Computed values

- Lu2ZnTiO6 [R-3]: PBEsol (remark: without LO-TO splitting) highest-frequency Γ mode without LO–TO splitting 701 cm⁻¹
- Zn3PI3 [Pm]: r2SCAN static k value 9.0
- InGa6P5As2 [R3m]: GFN1-xTB (tight binding) (remark: without LO-TO splitting) highest-frequency Γ mode without LO–TO splitting 346 cm⁻¹
- La2PdCuGe2 [P-6m2]: PBEsol formation energy -0.80 eV/atom
- chalcopyrite cadmium tin diarsenide: HSE06 computed VBM–CBM gap 0.28 eV [experiment: band gap 0.26 eV]
- ZnInGe [P4/nmm]: PET-OMAD-S (machine-learned potential) formation energy 0.12 eV/atom
- TaAsO5 [P4/nmm]: r2SCAN static k value 15.0
- cotunnite-type cadmium difluoride: r2SCAN static k value 11.5 [experiment: CdF2 (fluorite, Fm-3m): static permittivity 8.33 (298 K)]